Formula; Space group; System; Theory; Cell volume per atom [Å³/atom]; experiment
Al₂AsP; P4̄m2, No. 115; -; r²SCAN; 22; -
BaSrO₂; P4/mmm, No. 123; -; GGA-PBEsol; 19; -
ScInN₂; P4̄m2, No. 115; under biaxial strain of +0.5% in the (001) plane; rSCAN; 15; -
hcp scandium; P6₃/mmc, No. 194; -; GGA-PBEsol; 24; volume = 24.81 Å³/atom (diffraction)
layered LiRhO₂; R3̄m, No. 166; under biaxial strain of -3% in the (0001) plane; GGA-PBEsol; 9; -
rock-salt CdS; Fm-3m; -; PET-OMAD-S (machine-learned potential); 20; CdS (F-43m): volume = 24.81 Å³/atom (diffraction)
gallium(III) nitride (GaN); -; at a pressure of 9 GPa; MACE-MPA-0 (machine-learned potential); 11; GaN (P63mc) at ambient pressure: volume = 11.52 Å³/atom (diffraction)
gamma-CuTi-type ZrAg; -; -; r²SCAN; 20; volume = 19.85 Å³/atom (diffraction)
pyrite iron(II) disulfide; -; at a pressure of 5 GPa; GGA-PBE; 13; FeS2 (Pa-3) at ambient pressure: volume = 13.25 Å³/atom (diffraction)
titanium mononitride (TiN); -; -; GFN1-xTB (tight binding); 9; volume = 9.49 Å³/atom (diffraction)
gallium(III) phosphide (GaP); -; -; GFN1-xTB (tight binding); 23; volume = 20.24 Å³/atom (diffraction)
cadmium telluride (CdTe); -; +3% [001] uniaxial strain; GGA-PBE; 37; unstrained CdTe (F-43m): volume = 34.01 Å³/atom (diffraction)
3C-silicon carbide; -; at a pressure of 20 GPa; GGA-PBEsol; 10; SiC (F-43m) at ambient pressure: volume = 10.35 Å³/atom (diffraction)
Cd₂HgSe₃; I4̄m2, No. 119; -; GGA-PBEsol; 29; -
titanium orthosilicate (TiSiO₄); I4̄m2, No. 119; -; rigid-ion Morse (force field); 20; -
rock-salt CaTe; Fm-3m; -; GGA-PBEsol; 31; volume = 31.93 Å³/atom (diffraction)
L12 PdPt₃; -; -; GGA-PBEsol; 15; -
B1 yttrium monosulfide; -; under biaxial strain of +1.6% in the (001) plane; GGA-PBE; 22; unstrained YS (Fm-3m): volume = 20.65 Å³/atom (diffraction)
GaAlN₂; P3m1, No. 156; -; PET-MAD-S 1.6+D3(BJ) (machine-learned potential); 11; -
TaNbSi; P3m1, No. 156; -; GGA-PBE; 18; -
NaAlSi; F4̄3m, No. 216; -; GGA-PBEsol; 20; NaAlSi (P4/nmm): volume = 21.03 Å³/atom (diffraction)
zinc-blende ZnSe; F-43m; -1% uniaxial strain along [001]; WC; 22; unstrained ZnSe (F-43m): volume = 22.55 Å³/atom (diffraction)
Au; Fm-3m; -1% biaxial strain in the (001) plane; GGA-PBEsol; 17; unstrained Au (Fm-3m): volume = 16.88 Å³/atom (293 K, diffraction)
In₂Ni; I4/mcm, No. 140; -; GGA-PBEsol; 18; -
TiSiC₂; R3m, No. 160; under biaxial strain of -1% in the (0001) plane; PET-MAD-S 1.6+D3(BJ) (machine-learned potential); 11; -
copper(I) oxide (Cu₂O); Pn3̄m, No. 224; -; DFT-LDA; 12; volume = 12.97 Å³/atom (diffraction)
NbTi₂C₃; P3̄m1, No. 164; -; SevenNet-0 (machine-learned potential); 11; -
TaMoN₂; Imm2, No. 44; -; r²SCAN; 10; -
NaNCO; R3m, No. 160; under biaxial strain of +2% in the (112̄0) plane; r²SCAN; 14; unstrained NaNCO (R3m): volume = 13.93 Å³/atom (diffraction)
clausthalite (lead(II) selenide); -; at a pressure of 6 GPa; PET-OMAD-S (machine-learned potential); 26; PbSe (Fm-3m) at ambient pressure: volume = 28.45 Å³/atom (120 K, diffraction)
PtCoO₂ delafossite; -; -; GGA-PBEsol; 10; -
antifluorite lithium sulphide; Fm3̄m, No. 225; at a pressure of 20 GPa; GGA-PBEsol; 11; Li2S (Fm-3m) at ambient pressure: volume = 15.62 Å³/atom (diffraction)